Calculated properties

[r²SCAN] As3NSn2Zn2 (C2, no. 5): shear modulus = 40 GPa, Young's modulus = 101 GPa
[r²SCAN] Cs2Mg2Mo3O12 (P213, no. 198): shear modulus = 30 GPa, Young's modulus = 73 GPa
[r²SCAN] Ba4O19Pt6 (I23, no. 197): shear modulus = 53 GPa, Young's modulus = 137 GPa
[r²SCAN] Cu2Cd5InS8 (Pm): shear modulus = 17 GPa, Young's modulus = 46 GPa
[r2SCAN+rVV10] Ca4PBr5 (C2/m): shear modulus = 16 GPa, Young's modulus = 40 GPa
[r2SCAN+rVV10] Cl3KSn (P212121, no. 19): shear modulus = 8 GPa, Young's modulus = 20 GPa
[r²SCAN] ZrTiN2 (Fd-3m): shear modulus = 168 GPa, Young's modulus = 418 GPa
[r²SCAN] Al2CuGe4LiN8 (P1, no. 1): shear modulus = 105 GPa, Young's modulus = 263 GPa
[r2SCAN+rVV10] ordered In0.5Al0.5N (Cm, no. 8): shear modulus = 84 GPa, Young's modulus = 218 GPa
[r²SCAN] anti-bixbyite N2Zn3: shear modulus = 66 GPa, Young's modulus = 172 GPa
[r2SCAN+U] Ba2CuO6Te (I4/mmm, no. 139): shear modulus = 65 GPa, Young's modulus = 166 GPa
[r2SCAN+rVV10] AlGeTe (P3m1, no. 156): shear modulus = 24 GPa, Young's modulus = 60 GPa
[r²SCAN] D8m Cr5Si3, spin-restricted: shear modulus = 147 GPa, Young's modulus = 369 GPa
[r²SCAN] C16O48OsZn15 (R-3, no. 148): shear modulus = 59 GPa, Young's modulus = 155 GPa
[r2SCAN+rVV10] AcBi3K3RbS8 (R32, no. 155): shear modulus = 23 GPa, Young's modulus = 56 GPa
[r²SCAN] O8SnTi3 (P2, no. 3): shear modulus = 92 GPa, Young's modulus = 242 GPa
[r2SCAN+rVV10] 4H-InN (P63mc, no. 186): shear modulus = 55 GPa, Young's modulus = 146 GPa
[r²SCAN] CuNiPt2 (R-3m, no. 166): shear modulus = 85 GPa, Young's modulus = 227 GPa
[r²SCAN] Sc6ReN8 (Fm-3m): shear modulus = 145 GPa, Young's modulus = 350 GPa
[r²SCAN] GeO14Ta2Zr4 (C2/c, no. 15): shear modulus = 75 GPa, Young's modulus = 195 GPa
[r²SCAN] AlBaGaMg2N4 (I-4, no. 82): shear modulus = 83 GPa, Young's modulus = 206 GPa
[r2SCAN+rVV10] Ir3Mo3Pt (P63/m, no. 176): shear modulus = 162 GPa, Young's modulus = 417 GPa
[r2SCAN+rVV10] LaSbSeSr3Te2 (R3m, no. 160): shear modulus = 26 GPa, Young's modulus = 65 GPa
[r²SCAN] Cu3Pb (P4/nmm, no. 129): shear modulus = 17 GPa, Young's modulus = 48 GPa
[r²SCAN] AgF3SSr2 (P4/nmm, no. 129): shear modulus = 33 GPa, Young's modulus = 86 GPa
[r²SCAN] B2O4Sn (Pbcn, no. 60): shear modulus = 33 GPa, Young's modulus = 82 GPa
[r²SCAN] NaTlCu12Al16Th2O48 (Fm-3): shear modulus = 138 GPa, Young's modulus = 344 GPa
[r²SCAN] C54 NbSi2 (Fddd, no. 70): shear modulus = 130 GPa, Young's modulus = 310 GPa [observed: NbSi2 (P6222): shear modulus = 153.2 GPa (single crystal, resonant ultrasound spectroscopy), Young's modulus = 362.8 GPa]
[r²SCAN] Al2BeO7Y2 (P-421m, no. 113): shear modulus = 72 GPa, Young's modulus = 184 GPa
[r²SCAN] AlB6Mg (Cmce, no. 64): shear modulus = 115 GPa, Young's modulus = 274 GPa
[r²SCAN] YTh2 (P6/mmm): shear modulus = 28 GPa, Young's modulus = 72 GPa
[r²SCAN] Ca3H9La (P-3m1, no. 164): shear modulus = 35 GPa, Young's modulus = 85 GPa